{"formula": "PbGe", "sg": "F-43m", "xc": "PBEsol", "mean atomic volume [Å^3/atom]": 31.6}
{"formula": "AuGaLi2", "sg": "No. 216", "xc": "PBEsol", "remark": "without LO-TO splitting", "highest optical phonon frequency at Γ [1/cm]": 401}
{"formula": "ordered Sc0.5In0.5N", "sg": "No. 156", "xc": "PBEsol", "elastic tensor component C33 [GPa]": 158.8, "elastic tensor component C44 [GPa]": 48.72, "polycrystalline Poisson's ratio ν (Hill average)": 0.348, "longitudinal sound velocity vl (polycrystalline) [km/s]": 6.188, "transverse acoustic velocity vT in polycrystalline form [km/s]": 2.988, "ΘD (elastic) [K]": 407.7}
{"formula": "antifluorite dipotassium monosulfide", "xc": "r²SCAN+D3(BJ)", "mean atomic volume [Å^3/atom]": 32.7, "experimental value": "volume 33.65 Å³/atom (diffraction)"}